DFT results

| Compound | Symmetry | System | Theory | Remark | Result | lab value |
|---|---|---|---|---|---|---|
| hexagonal LaCl3 | P63/m | - | HSE06@PBE | - | computed band gap 6.60 eV | optical gap 6.53 eV (10 K, luminescence excitation spectrum) |
| Ga2PAs | Cm, No. 8 | -3% equibiaxial strain in (100), other strain components zero | HSE06@PBE | - | computed smallest direct gap 2.081 eV | GaP0.5As0.5 (alloy, F-43m): smallest direct gap 2.04 eV (polycrystal, 1e+17 carriers per cm³, 300 K, electroreflectance) |
| InGaAlAs3 | P3m1, No. 156 | - | PBE+D3(BJ) | without LO-TO splitting | highest zone-center phonon frequency 366 cm⁻¹ | - |
| zinc-blende AlAs | F-43m | -2% uniaxial strain along [111] | HSE06@PBE | - | computed band gap 1.98 eV | unstrained AlAs (zincblende, F-43m): band gap 2.15 eV (298 K) |
| WNbCo6 | P4/mmm, No. 123 | biaxial ε∥ = +1.2%, (001) plane | r2SCAN meta-GGA | - | volume 11.6 Å³ per atom | - |
| InGaAlN3 | Cmc21, No. 36 | at p = 10 GPa | DFT (PBE) | doubtful | hole mass (harmonic mean over directions) 0.618 m_e | - |
| W2NbC3 | P-3m1, No. 164 | - | PBE+rVV10L | doubtful: it includes the strain energy of another functional's geometry | formation energy -0.08 eV per atom | - |
| VMoGeSi3 | Amm2, No. 38 | at p = 4.5 GPa | DFT (PBEsol) | - | volume 13.0 Å³ per atom | - |
| Nb2Se5 | I4/mmm, No. 139 | - | SevenNet-0 (machine-learned potential) | - | volume 40.9 Å³ per atom | - |
| manganese sulfide (MnS) | R-3m, No. 166 | - | PBE+U | - | net magnetic moment 0.00 μB per atom | - |
| Co3NiSi4 | R3, No. 146 | - | SevenNet-l3i5 (machine-learned potential) | - | volume 11.0 Å³ per atom | - |
| SnGeO2 | Cmc21, No. 36 | - | HSE06@PBE | - | computed band gap 2.30 eV | - |